{"formula": "Mg4GeSiO8", "sg": "P3m1", "case": "+0.8% uniaxial strain along [0001]", "xc": "PET-MAD-S 1.6 (machine-learned potential)", "E_strained − E_unstrained [meV/atom]": 0.649, "uniaxial stress σ (positive in tension) [GPa]": 2.451}
{"formula": "B-tantalum pentoxide", "xc": "DFT (PBEsol)", "mean atomic volume [A^3/atom]": 12.0, "experimental value": "Ta2O5 (Pmmm): volume 12.73 Å³/atom (diffraction)"}
{"formula": "Pb5C3Ge2", "sg": "#160", "xc": "DFT (PBEsol)", "heat of formation [eV/atom]": 1.09}
{"formula": "Mg3Zn2Se5", "sg": "#139", "xc": "PBE+D3(BJ)", "remark": "doubtful: so small a gap may close between the k-points", "calculated energy band gap [eV]": 0.04}
{"formula": "Mn3Fe4CdO12", "sg": "C2/m", "xc": "PBE+U", "a-axis lattice constant [Å]": 10.65, "b lattice parameter [Å]": 7.457, "lattice parameter c [Å]": 7.528, "lattice parameter β (conventional cell) [degrees]": 134.9}
{"formula": "fluorite-type platinum dialuminide", "sg": "#225", "xc": "DFT (PBE)", "remark": "without LO-TO splitting", "highest Γ-point phonon frequency [cm^-1]": 286}
{"formula": "GeHf2O6", "sg": "#21", "xc": "r2SCAN meta-GGA", "remark": "doubtful", "mh* (harmonic average over directions) [m₀]": 2.774}
{"formula": "PbSO3", "sg": "P21/m", "case": "-2% uniaxial strain along [001]", "xc": "PET-OMat-S (machine-learned potential)", "mean atomic volume [A^3/atom]": 15.2, "experimental value": "unstrained PbSO3 (P21/m): volume 14.77 Å³/atom (diffraction)"}
{"formula": "Cs2SnGeBr3Cl3", "sg": "#47", "xc": "HSE06 hybrid DFT", "calculated energy band gap [eV]": 0.45}
{"formula": "InGa2AlO6", "sg": "#8", "xc": "MACE-MPA-0+D3(BJ) (machine-learned potential)", "remark": "without LO-TO splitting", "highest Γ-point phonon frequency [cm^-1]": 790}
{"formula": "SnGeSe2", "sg": "Pmc21", "case": "+1.5% biaxial strain in the (001) plane, other dimensions held", "xc": "rev-vdW-DF2", "electron band mass [m₀]": 0.26}
{"formula": "open-framework Si (Si24)", "sg": "Cmcm", "case": "-2.25% biaxial strain in the (001) plane, other dimensions held", "xc": "spline MEAM (force field)", "lowest zone-centre optic mode frequency (negative when imaginary) [cm^-1]": 55.00}
{"formula": "tetragonal PbTiO3", "sg": "P4mm", "case": "at 5 GPa", "xc": "mBJ", "calculated direct band gap [eV]": 2.321}
{"formula": "Hf3ZrO8", "sg": "Amm2", "case": "-0.8% uniaxial strain along [010]", "xc": "DFT (PBE)", "calculated energy band gap [eV]": 4.35}
{"formula": "TaMo3S2Te6", "sg": "#187", "xc": "rev-vdW-DF2", "D(E) averaged from about 0.4 eV below to about 0.4 eV above EF [states/eV per atom]": 0.417}
{"formula": "TiSSe", "case": "isolated sheet", "xc": "DFT (PBEsol)", "remark": "doubtful", "vacuum work function [eV]": 5.50}